Q: What does DFT-LDA give for Bi substituting for Te (site 1 of 4) in InAl3Te4 [P63mc] (1 in 24) (remark: doubtful: the moment doesn't fit the electron count, so bands are partly filled on this k-mesh)?
A: The computed widest gap near the Fermi level is 0.336 eV and the computed gap between filled and empty levels is 0.000 eV.

Task: estimate the HSE06 hybrid DFT result for Cs replacing Rb (Cs_Rb) (10-fold site) in Rb4SSe [R-3m] (1 out of 16).
Answer: computed widest gap near the Fermi level 2.739 eV and computed gap between filled and empty levels 2.739 eV

Task: estimate the GW (G0W0 from r2SCAN) result for Ni substituting for Mg in MgO2 [Pa-3] (1 in 16).
Answer: computed widest gap near the Fermi level 6.202 eV and computed gap between filled and empty levels 6.202 eV
In experiments on MgO2 (Pa-3), the optical gap is 4.41 eV (nanostructure, UV-Vis absorption).

Q: What does GGA-PBEsol give for I substituting for Se (site 2 of 3) in Ba6SSe5 [C2/m] (1 in 15)?
A: The computed widest gap near the Fermi level is 1.832 eV and the computed gap between filled and empty levels is 0.000 eV.

Task: estimate the r2SCAN+D3(BJ) result for Mg5Zn3O8 [R-3m].
Answer: computed widest gap near the Fermi level 2.674 eV and computed gap between filled and empty levels 2.674 eV

Task: estimate the HSE06+D3(BJ) result for a neutral missing S atom (V_S) (site 4 of 5) in Pt4TiS10 [P-3m1] (45-atom supercell).
Answer: computed widest gap near the Fermi level 0.210 eV and computed gap between filled and empty levels 0.210 eV

Task: estimate the HSE06 hybrid DFT result for RhZnScO4 [Imma].
Answer: computed widest gap near the Fermi level 2.642 eV and computed gap between filled and empty levels 2.642 eV

Task: estimate the TM result for the neutral Pb self-interstitial (Pb_i) in VPbO3Cl [Pnma] (48-atom supercell).
Answer: computed widest gap near the Fermi level 1.422 eV and computed gap between filled and empty levels 0.399 eV
In experiments on undoped VPbO3Cl (Pnma), the band gap is 2.25 eV (powder, diffuse reflectance).